First-principles data

[DFT-PBEsol] AlAs2Ga3Sb2 (C2): bulk modulus = 60 GPa
[SevenNet-0 (machine-learned potential)] nickel digermanide (NiGe2) (Pnnm): bulk modulus = 114 GPa
[PET-OMAD-S+D3(BJ) (machine-learned potential)] Br4HgNa2 (Cmmm): bulk modulus = 16 GPa
[SevenNet-l3i5 (machine-learned potential)] BaScSn (P4/nmm) (remark: doubtful: it relaxed to a cell whose proportions differ from the given one's by over 8%): bulk modulus = 26 GPa
[PET-MAD-S 1.6 (machine-learned potential)] Al3GaInSb5 (Imm2): bulk modulus = 49 GPa
[DFT-PBEsol] MgRhZn (P-62m): bulk modulus = 112 GPa
[DFT-PBEsol] AlV6Zn (Amm2): bulk modulus = 175 GPa
[PET-OMat-S (machine-learned potential)] C2GeNb4Si (P-6m2): bulk modulus = 194 GPa
[DFT-PBEsol] CrMnTa (Imma): bulk modulus = 255 GPa
[MACE-MPA-0 (machine-learned potential)] K3RbSeTe (R3m): bulk modulus = 12 GPa
[DFT-PBEsol] NaSbTi2O6 (C2/m): bulk modulus = 73 GPa
[PET-OMAD-S (machine-learned potential)] NbSi6W2 (Fmmm): bulk modulus = 196 GPa
[DFT-HSE06] LaScIn4 (P6/mmm): bulk modulus = 62 GPa
[DFT-HSE06] MnFeInGa (Pmmm): bulk modulus = 79 GPa
[PET-OMat-S (machine-learned potential)] Hf3Ir6Mg2Mn (Immm): bulk modulus = 186 GPa
[rVV10] HfS3SeTa (P3m1): bulk modulus = 42 GPa
[MACE-MPA-0 (machine-learned potential)] AgPd3Ti2 (P4mm): bulk modulus = 144 GPa
[PET-MAD-S 1.6 (machine-learned potential)] AuF6Rb (R-3m): bulk modulus = 18 GPa
[DFT-HSE06] AlBGa2Sb4 (P3m1): bulk modulus = 61 GPa
[DFT-PBEsol] GaNbPt6 (P4/mmm): bulk modulus = 258 GPa
[DFT-PBEsol] LaPd2Sn2 (C2/m): bulk modulus = 98 GPa
[PET-OMAD-S (machine-learned potential)] RbRhSe2 (R3m): bulk modulus = 58 GPa
[DFT-PBEsol] Ag10CoNi (I4/mmm): bulk modulus = 129 GPa
[DFT-r2SCAN] hafnium titanate (HfTiO4) (I41/amd): bulk modulus = 215 GPa [measured: HfTiO4 (columbite-type (alpha-PbO2), disordered cations, Pbcn): bulk modulus 147 GPa (ceramic, 300 K, high-pressure x-ray diffraction)]